Simulation summary

Calculations on the hafnium niobium carbide HfNbC2 (P-3m1) with r2SCAN yield a basal-plane ρλ of 12.23 10⁻¹⁶ Ω m² and a ρ × λ parallel to the c axis of 16.77 10⁻¹⁶ Ω m². Calculations on LuZnSn intermetallic (F-43m) (with the lattice vectors of LuAuSn) with PET-OMAD-S (machine-learned potential) (remark: without LO-TO splitting) yield a maximum zone-center phonon frequency (no LO-TO splitting) of 158 cm-1. With PBE, we obtain for distrontium cuprate (Immm) a density of electronic states g(E) within roughly 0.2 eV on either side of the Fermi level of 0.117 states/eV per atom. With LDA, we obtain for Sb2Al2P3As (P3m1) a mean atomic volume of 24 Å^3/atom. With WC, we obtain for carobbiite (potassium fluoride) (pressurized to 3 GPa) a calculated Eg^dir of 6.592 eV. When KF (rocksalt, Fm-3m) at ambient pressure is measured, the band gap is 10.7 eV. With PET-OMat-S (machine-learned potential), we obtain for CdZn2SSe2 (I-4m2) an elastic constant C44 of 31.56 GPa, a Poisson's ratio from the Hill-averaged bulk and shear moduli of 0.309, a polycrystalline longitudinal elastic wave velocity vl of 4.179 km s⁻¹, a shear sound speed (polycrystalline) of 2.195 km s⁻¹ and a ΘD (elastic) of 252.2 K. Calculations on TaSi2C3 (P3m1) with PBEsol yield an elastic constant C33 of 435.6 GPa, an elastic constant C44 of 54.54 GPa, an intraband plasma frequency ωp (isotropic average) of 2.764 eV, a ħω_p,ab of 2.647 eV, a bare c-axis plasma frequency ωp,c of 2.984 eV and a direction-averaged ρλ of 19.04 10⁻¹⁶ Ω m². Calculations on fluorite-type scandium dihydride with PBEsol yield a mean atomic volume of 9 Å^3/atom. When it is measured, the volume is 9.12 Å³/atom (diffraction). With PET-OMat-S (machine-learned potential), we obtain for AlNbC2 (P3m1) (remark: doubtful) a minimum optical phonon frequency ω_min at the Γ point (imaginary modes negative) of 122.0 cm-1. With r2SCAN, we obtain for molybdenum a mean atomic volume of 16 Å^3/atom. Measurements on Mo (Im-3m) find a volume of 15.58 Å³/atom (diffraction). Calculations on NaCl-type scandium monosulfide (pressurized to 2.5 GPa) with PBEsol yield an elastic constant C44 of 36.50 GPa, a Poisson's ratio from the Hill-averaged bulk and shear moduli of 0.277, a polycrystalline longitudinal elastic wave velocity vl of 7.333 km s⁻¹, a shear sound speed (polycrystalline) of 4.073 km s⁻¹ and a ΘD (elastic) of 528.8 K. With PBE, we obtain for half-Heusler NiYSb ((001) plane strained biaxially by +1.2%) a mean atomic volume of 22 Å^3/atom. Experimentally, unstrained NiYSb (F-43m) has a volume of 20.96 Å³/atom (diffraction).